Simulation summary

| crystal | space group | system | expt. | functional | remark | result |
|---|---|---|---|---|---|---|
| KRb3Br3ClF4 | Amm2 | - | - | DFT (r2SCAN) | doubtful | hole mass (harmonic mean over directions) 2.304 m_e |
| Ti3Pt | Pm-3n | under 3 GPa pressure | Ti3Pt (Pm-3n) at ambient pressure: volume 15.91 Å³/atom (diffraction) | mBEEF | - | volume 15.3 Å³/atom |
| TiWCoCu | Pmmm | +2% [001] uniaxial strain | - | HISS | without LO-TO splitting | highest zone-center phonon 355 cm-1 |
| Rb2YScSe4 | P2/m | +2.4% [001] uniaxial strain | - | evGW@r²SCAN | - | theoretical smallest direct gap 3.771 eV |
| CsOsF6 | R-3 | -1.5% uniaxial strain along [1-100] | - | DFT (LDA) | - | volume 14.7 Å³/atom |
| delta-AuSn | P63/mmc | -2.4% equibiaxial strain in (0001) | - | DFT (r2SCAN) | - | strain normal to the (0001) plane 2.110 % |
| Cs2NaInI4 | P2/m | - | - | r²SCAN+SOC | doubtful: it includes the strain energy of another functional's geometry | formation energy -1.46 eV/atom |
| Cs2TeS2 | Cmc21 | - | - | DFT (LDA) | - | hole mass (harmonic mean over directions) 0.850 m_e |
| TaS2 | R-3m | -2.4% [1-100] uniaxial strain | - | r²SCAN+SOC | - | density of states within about 0.2 eV of the Fermi level 0.486 states/eV per atom; mean Fermi velocity 5.419 10⁵ m/s |
| Be4Si3CN8 | C2 | - | - | EV93 | - | mean electronic relative permittivity 4.438; long-wavelength refractive index (mean over directions) 2.107 |
| BC8 Si | - | under 8 GPa pressure | Si (Fd-3m) at ambient pressure: highest zone-centre phonon 520 cm⁻¹ (Raman scattering) | DFT (r2SCAN) | doubtful: differences from other cells or methods may come from unequal k-meshes, smearings or other settings; without LO-TO splitting | highest zone-center phonon 511 cm-1 |
| PtZn3 | P4/mmm | - | - | hybrid DFT (HSE06) | - | density of states within about 0.2 eV of the Fermi level 0.223 states/eV per atom; mean Fermi velocity 11.40 10⁵ m/s |